First-principles data

* hafnium titanium molybdenum silicide (HfTi₂MoSi₄) (Pmm2, No. 25): r2SCAN meta-GGA ΔH_f -0.40 eV per atom
* tantalum carbide (Ta₄C₃) (R3m, No. 160): DFT (PBEsol) ΔH_f -0.63 eV per atom
* MgGeSi₂O₇ (C2, No. 5): r²SCAN+D3(BJ) ΔH_f -2.71 eV per atom
* NbReS₂Se₂ (P3m1, No. 156): r2SCAN meta-GGA (remark: doubtful: it includes the strain energy of another functional's geometry) ΔH_f -0.66 eV per atom
* NbTa2 (P-3m1): r2SCAN meta-GGA ΔH_f 0.28 eV per atom
* Zr2Cr2Ni2Si5 (Ibam): DFT (PBE) ΔH_f -0.53 eV per atom
* tin copper oxide (SnCuO₂) (P4mm, No. 99): PBE+D3(BJ) ΔH_f -0.82 eV per atom
* platinum lead phosphide (PtPb₃P₂) (P1, No. 1): DFT (PBE) ΔH_f 0.00 eV per atom
* Au₄PbGeP₄ (Amm2, No. 38): r²SCAN+SOC (remark: doubtful: it includes the strain energy of another functional's geometry) ΔH_f -0.08 eV per atom
* ScAlCO (R-3m): DFT (PBEsol) ΔH_f -1.77 eV per atom
* intermetallic Mn₃Fe₃Sn₂ (P4mm, No. 99): DFT (PBEsol) ΔH_f 0.10 eV per atom
* NiSnOF₅ (C2/m, No. 12): PBE+U ΔH_f -2.17 eV per atom
* antiperovskite Sc₃AlC (Pm3̄m, No. 221): DFT-LDA ΔH_f -0.64 eV per atom
* intermetallic Gd₂Pd₂Pb (P4/mbm, No. 127): DFT (PBEsol) ΔH_f -0.84 eV per atom
* Hg₃Zn₂S₃Se₂ (Cm, No. 8): DFT (PBE) ΔH_f -0.42 eV per atom
* barium titanium tin oxide (BaTi₂SnO₆) (Fm3̄m, No. 225): MACE-MPA-0 (machine-learned potential) ΔH_f -2.79 eV per atom
* TaSbO₅ (Pmc2₁, No. 26): rSCAN (remark: doubtful: it includes the strain energy of another functional's geometry) ΔH_f -2.25 eV per atom
* Pd2RuNiGe2 (P-6m2): DFT (PBEsol) ΔH_f -0.28 eV per atom
* lutetium yttrium tantalum oxide (LuYTa₂O₈) (C2, No. 5): DFT (PBEsol) ΔH_f -3.31 eV per atom
* RhPt (R-3m): DFT (PBEsol) ΔH_f -0.01 eV per atom
* NiSi₂ (nickel disilicide) (I4/mmm, No. 139): MACE-MPA-0 (machine-learned potential) ΔH_f -0.01 eV per atom; vs measured: NiSi2 (CaF2 type, Fm-3m): formation enthalpy = -20.7 kcal/mol
* intermetallic Li₃In (I4/mmm, No. 139): PW91 ΔH_f -0.26 eV per atom
* MgAg (P3m1): DFT (PBEsol) ΔH_f -0.06 eV per atom; vs measured: MgAg (Pm-3m): formation enthalpy = -36.9 kJ/mol (273 K, tin solution calorimetry)
* HfSnO4 (P2/c): DFT (PBE) (remark: doubtful: it includes the strain energy of another functional's geometry) ΔH_f -2.53 eV per atom